DFT (LDA) run on PbZnSSe [P3m1] (remark: doubtful: the gap is so narrow that the bands may be inverted) finished: direction-averaged hole mass mh (harmonic mean) = 0.178 m_0
DFT-PBEsol run on tetragonal VMnAs [#129], (100) plane strained biaxially by +0.75% finished: c-axis lattice parameter = 6.405 Å; vs experiment: unstrained VMnAs (P4/nmm): a = 3.722, c = 6.483 Å (diffraction)
DFT-PBE run on monoclinic SnZrGe2Si2N8 [#6], (010) plane strained biaxially by +1.5% finished: strain energy = 6.236 meV atom⁻¹, average of the two in-plane principal stresses (tension taken as positive) = 4.909 GPa
optB86b-vdW run on cubic Al2Ni [#225], in the unit cell of Al2Cu finished: incompressibility = 91 GPa
rSCAN run on monoclinic In3P2As [#8], Cm ordered phase, 50% dissimilar pairs finished: calculated lowest direct bandgap = 0.697 eV
PBE+U run on monoclinic BaCo2Mn2O8 [#12] finished: formation energy = -1.84 eV/atom
HSE06@PBE run on monoclinic ordered Hf0.75Zr0.25S2 [#12], uniaxial strain ∥ [001]: +3%, transverse dimensions constant finished: calculated lowest direct bandgap = 1.852 eV
DFT-PBEsol run on Ga2S2Te [I41md], +2.4% biaxial strain in the (001) plane finished: strain perpendicular to the (001) plane = -1.227 %
DFT (LDA) run on triclinic RbBH8O7 [#2] finished: effective mass of electrons = 2.24 m_0
DFT-PBE run on AlN [Fm-3m], at 3 GPa finished: ΔH relative to the wurtzite (B4) phase = 127.7 meV atom⁻¹
DFT-r2SCAN run on tetragonal TiMoN [#119] finished: mass per unit volume = 7.322 g/cm³, mean nearest-neighbour distance = 2.092 Å, length of lattice vector a = 4.246 Å, c-axis lattice parameter = 7.942 Å, average of the 3 shortest interatomic distances from the Ti site = 2.114 Å
MACE-MPA-0 (machine-learned potential) run on cubic KLiO [#216] finished: volume = 17.1 Å^3/atom
DFT-PBEsol run on orthorhombic TiMo3N2 [#44] finished: DOS within ~0.2 eV of EF = 0.396 states/eV per atom
DFT-PBEsol run on GaAl3O6 [R3], +1% uniaxial strain along [11-20] finished: mean ε_trans = -0.250 %
LAK run on Ta4NbN5 [Amm2] finished: DOS within ~0.2 eV of EF = 0.027 states/eV per atom
WC run on tetragonal RbLaAu4O8 [#82], -3.6% (001) biaxial strain, out-of-plane dimension fixed (remark: doubtful: the k-points may have missed a band edge, or a crossing of bands) finished: effective mass of electrons = 1.14 m_0